Calculated properties

Formula; Space group; Case; lab value; Theory; Remark; Result
Nb5W4Mo; P4/mmm; -; -; optB88-vdW; doubtful: it includes the strain energy of another functional's geometry; formation energy from the elements -0.05 eV per atom
Zr4AsSe5; C2/m, monoclinic; (001) in-plane biaxial strain of +1.2%; -; HSE06; -; average volume per atom 23.9 Å³/atom
Sr2WO4; I4/mmm; +2% biaxial strain in the (100) plane; -; vdW-DF3-opt2; -; "electronic density of states near the Fermi level (within about 0.2 eV) 0.319 states/eV per atom; strain energy Es 6.987 meV/atom; avg. in-plane stress (+ = tension) 4.131 GPa"
K6AsBi; P-6m2; -; -; SevenNet-l3i5 (machine-learned potential); -; formation energy from the elements -0.37 eV per atom
Rb2AgCrI6; P-3m1; -; -; r²SCAN; -; average volume per atom 40.5 Å³/atom
BiYO3; P-3m1, trigonal; -; BiYO3 (defective fluorite-type cubic, Fm-3m): smallest direct gap 3.6 eV (film, spectroscopic ellipsometry and optical transmission); HSE06; -; calculated band gap 3.18 eV
Nb6SrO16; Amm2, orthorhombic; -; -; HSE06; -; "calculated direct band gap 3.873 eV; directionally averaged hole effective mass (harmonic mean) 2.387 m0"
AlY3La4O12; P-1, triclinic; (100) in-plane biaxial strain of +1.2%; -; evGW@r2SCAN; -; calculated band gap 7.84 eV
TiSSe; -; sheet, +1% uniaxial strain in its plane, at right angles to a shortest lattice vector; -; PBEsol; -; "strain energy Es 0.492 meV/atom; σ2D (uniaxial, tensile positive) 0.713 N/m"
LiS; P6_3/mmc, hexagonal; -; -; PBEsol; -; average volume per atom 15.8 Å³/atom
Nb2FeNi9; P4/mmm; -; -; PBEsol; -; "electronic density of states near the Fermi level (within about 0.4 eV) 1.108 states/eV per atom; spin polarization near the Fermi level -27.22 %; largest atomic spin magnetic moment 2.974 μ_B"
La6BiSe8; Fm-3m; -; -; PET-OMat-S (machine-learned potential); -; bulk elastic modulus 51 GPa